Simulation summary

When Rb2ZrF6 (space group P-3m1) is calculated with B3LYP, the a-axis length is 6.260 Å and the lattice constant c is 4.925 Å. Experiment gives it a = 6.16, c = 4.82 Å (diffraction).

When chernovite (yttrium arsenate) is calculated with rev-vdW-DF2, the volume is 13.2 Å^3/atom. Experimentally, it has a volume of 12.40 Å³/atom (diffraction).

When BiMn2O5 (space group Pbam) is calculated with revPBE, Reuss's bound, as under hydrostatic pressure, the K0 is 109 GPa. When it is measured, the bulk modulus is 138 GPa (synchrotron powder XRD in diamond anvil cell).

We ran G0W0@r2SCAN, plus r2SCAN's shift by spin-orbit coupling on hexagonal InGaO3 (space group P63/mmc) (on the r2SCAN structure) and found that its computed band-gap energy is 3.65 eV. When InGaO3 (β-Ga2O3 type, C2/m) is measured, the band gap is 3.3 eV (approximate).

We ran B3LYP on RbBO2 (space group R-3c) and found that its enthalpy of formation is -2.48 eV/atom. When it is measured, the formation enthalpy is -971 kJ/mol (298 K).

When TmPO4 (space group I41/amd) is calculated with HSEsol, the volume is 11.2 Å^3/atom. In experiments on TmPO4 (I41/amd), the volume is 11.62 Å³/atom (diffraction).

When In4(P2S6)3 (space group P21/c) is calculated with DFT-r2SCAN, the enthalpy of formation is -0.49 eV/atom.

When Rh2Si (space group Pnma) is calculated with r2SCAN-L, the Rh spin magnetic moment ms is 0.00 μ_B.

We ran optB86b-vdW on skutterudite rhodium triantimonide and found that its elastic stiffness constant C33 is 181 GPa, its elastic stiffness constant C44 is 46.3 GPa and its elastic stiffness constant C66 is 46.3 GPa.

We ran r2SCAN+rVV10 on full-Heusler Ni2HfSn and found that its enthalpy of formation is -0.51 eV/atom.

When LiBa4Ga5Se12 (space group P-421c) is calculated with DFT-PBEsol, the enthalpy of formation is -1.22 eV/atom.

We ran DFT-r2SCAN on 2H-molybdenum diselenide and found that its volume is 21.7 Å^3/atom.

When gray tin (tin) is calculated with DFT-r2SCAN, the cohesive energy is 3.22 eV/atom. Measurements on it find a cohesive energy of 3.14 eV per atom (listed as covalent solid).

We ran optB86b-vdW on spinel-type potassium tetracyanocadmate and found that its enthalpy of formation is -0.09 eV/atom.

We ran PET-OMat (a learned potential that was trained on PBE), at its own relaxed structure and not DFT's on uranium nitride (UN) (space group Fm-3m) and found that its enthalpy of formation is -1.34 eV/atom. Experimentally, UN (Fm-3m) has a formation enthalpy of -70.7 kcal/mol (NaCl type, 298 K).

We ran vdW-DF-cx on UB2 (space group P6/mmm) and found that its a-axis length is 3.072 Å and its lattice constant c is 4.004 Å. Experiment gives it a = 3.136, c = 3.988 Å (AlB2 type).

We ran B3LYP on trigonal antimony triiodide (remark: it relaxed far from the starting structure) and found that its a-axis length is 8.518 Å and its lattice constant c is 32.812 Å. As measured, it has a = 7.485, c = 20.93 Å (trigonal (red), AsI3 type, 298 K, X-ray powder diffraction).

We ran PBE0 on α-cesium chloride and found that its a-axis length is 4.169 Å. When CsCl (Pm-3m) is measured, a = 4.11 Å (CsCl type).

We ran r2SCAN+D3 on γ-nickel orthosilicate and found that its elastic stiffness constant C33 is 387 GPa, its elastic stiffness constant C44 is 104 GPa and its elastic stiffness constant C66 is 104 GPa. Measurements on it find a C44 of 106 GPa (single crystal, 293 K, Brillouin spectroscopy).

We ran DFT-r2SCAN on chalcopyrite LiGaTe2 (space group I-42d) and found that its volume is 30.1 Å^3/atom.

When rock-salt niobium carbide is calculated with DFT-HSE06, the shear modulus (isotropic average) is 234 GPa, the Young's modulus (isotropic average) is 568 GPa, the ν_iso is 0.215, the elastic stiffness constant C11 is 740 GPa, the elastic stiffness constant C12 is 128 GPa and the elastic stiffness constant C13 is 128 GPa. In the lab, NbC (Fm-3m) shows a shear modulus of 182 GPa, a Young's modulus of 580 GPa, a Poisson's ratio of 0.22 (298 K), a C11 of 620 GPa (rock salt, single crystal) and a C12 of 200 GPa (rock salt, single crystal).

When chromium germanium carbide MAX phase is calculated with BEEF-vdW, the shear modulus (isotropic average) is 89.2 GPa, the Young's modulus (isotropic average) is 228 GPa, the ν_iso is 0.277, the elastic stiffness constant C11 is 272 GPa, the elastic stiffness constant C12 is 122 GPa and the elastic stiffness constant C13 is 109 GPa. Experimentally, Cr2GeC (P63/mmc) has a shear modulus of 80 GPa (ultrasound), a Young's modulus of 245 GPa and a Poisson's ratio of 0.29 (ultrasound).

When half-Heusler YNiSb is calculated with B3LYP, the computed min. direct gap is 1.81 eV.

We ran r2SCAN+rVV10 on EuIn2As2 (space group P63/mmc) and found that its longitudinal acoustic velocity (vL) is 3.87 km s⁻¹, its vT is 2.23 km s⁻¹ and its Debye temperature is 244 K.

When rutile manganese(II) fluoride (space group P42/mnm) is calculated with r2SCAN+U (remark: the highest polar mode's), the zone-center TO phonon frequency is 358 cm^-1.

When sphalerite (zinc sulfide) is calculated with PET-OMAD, Reuss's bound at 300 K, on a structure that the potential relaxed and DFT didn't, the K0 is 74 GPa. In experiments on it, the bulk modulus is 76.5 GPa (sphalerite).

We ran r2SCANh on barium manganese arsenide (BaMn2As2) (space group I4/mmm) and found that its enthalpy of formation is -1.05 eV/atom.

We ran r2SCAN+D3 on geikielite (magnesium titanate) and found that its computed band-gap energy is 4.08 eV. As measured, MgTiO3 (R-3) has a band gap of 3.7 eV (geikielite).

When TiRh (space group P4/mmm) is calculated with DFT-PBE, the a-axis length is 2.966 Å and the lattice constant c is 3.408 Å. Measurements on it find a = 2.988, c = 3.35 Å (diffraction).

When 2H-SnS2 (space group P-3m1) is calculated with OFR2 (remark: without LO-TO splitting), the ω_max(Γ) is 341 cm^-1. When SnS2 (P-3m1) is measured, the highest zone-centre phonon is 339 cm⁻¹ (single crystal, room-temperature far-infrared reflectivity).

When LaAl (space group Cmcm) is calculated with DFT-r2SCAN, the cohesive energy is 4.23 eV/atom.

When Ni2ZrAl (space group Fm-3m) is calculated with BEEF-vdW, with its ensemble's spread, the enthalpy of formation is -0.62 eV/atom.